DFT results

a sodium hydride(110) slab (space group Fm3̄m) (8.5 Å thick film) was studied in DFT (r2SCAN), where its theoretical band gap equals 3.24 eV.

Within DFT (LDA), a Cd1 Hg1 Te3 Zn1(010) slab (space group Imm2) (9.0 Å thick film) is found to have an electron affinity of 4.07 eV.

Within DFT (PBE), a Sb-for-Se substitution (Sb_Se) in Mo1 S1 Se1 (space group P6̄m2) (sublattice concentration 1/8) (remark: doubtful: it includes the strain energy of another functional's geometry) is found to have a substitution energy of 1.92 eV.

Sb3N5 (space group Cmcm) was studied in DFT (PBEsol), where its lattice constant a equals 4.013 Å, its lattice constant b equals 10.57 Å, its lattice constant c equals 10.37 Å, its density equals 6.573 g/cm³, its mean distance to the nearest neighbour equals 2.058 Å and its shortest distance between two atoms equals 2.007 Å.

The (010) surface of Ca2AgSi (space group Amm2) (5.9 Å film) was studied in DFT (LDA), where its density of states within about 0.2 eV of the Fermi level equals 0.683 states/eV per atom.

Within DFT (PBE), a Mg2 S1 Se1(112̄0) slab (space group R3̄m) (9.4 Å thick film) is found to have a theoretical smallest direct gap of 1.118 eV.

Bi1 Sb1 Sn1 Te4 (space group R3m) was studied in DFT (LDA) (remark: doubtful: the gap is so narrow that the bands may be crossed or inverted), where its theoretical band gap equals 0.14 eV.

A nanosheet of copper indium ditelluride (space group P4̄m2) (3 monolayers) was studied in PBE+D3(BJ), where its ionization potential equals 4.32 eV.

Ge substituting for N in wurtzite AlN (space group P63mc) (under +2.4% of biaxial strain in the (0001) plane, 1 in 24) was studied in r2SCAN+D3(BJ)-ATM, where its net spin moment of the cell equals 1 μB and its largest spin moment on one atom equals 0.166 μB.

Within DFT (PBEsol), a neutral Al vacancy (V_Al) (site 1 of 3) in Al3 As7 Ga4 (space group Cm) (42-atom host supercell) (remark: doubtful) is found to have a net spin moment of the cell of 1 μB.

Ga substituting for Be in BeCdHgSe3 (space group P3m1) (1 in 4) was studied in AM05 (remark: doubtful: the moment doesn't fit the electron count, so bands are partly filled on this k-mesh), where its net spin moment of the cell equals 0.666 μB and its largest spin moment on one atom equals 0.171 μB.

Within DFT (PBEsol), a N1 Ta1 V1(100) slab (space group P4/nmm) (6.1 Å thick film) is found to have a net moment of 0.11 μB per atom.

Within DFT (PBEsol), a neutral Si vacancy (next to 5 Si, 3 Ta and 2 W) in TaW2Si6 (space group C2/m) (27-atom cell, from the pure elements) is found to have a defect formation energy of 3.19 eV.

Within DFT (PBEsol), Cu3TaSe4 (space group P-43m) is found to have a theoretical band gap of 1.55 eV. In experiments on Cu3TaSe4 (P-43m), the optical gap is 2.35 eV (at an unstated temperature, by optical absorption).

Within DFT (r2SCAN), a Cu2 S2 Tl1(101) slab (space group I4/mmm) (7.1 Å thick film) (remark: doubtful: it includes the strain energy of another functional's geometry) is found to have a surface energy of 0.42 J/m².

A neutral Zr interstitial (Zrᵢ) in S4 Ti1 Zr1 (space group P3̄m1) (referenced to the elemental phases, 24 atoms per supercell, biaxial ε∥ = +1% in (0001)) was studied in rev-vdW-DF2 (remark: doubtful: it includes the strain energy of another functional's geometry), where its defect formation energy equals -2.78 eV.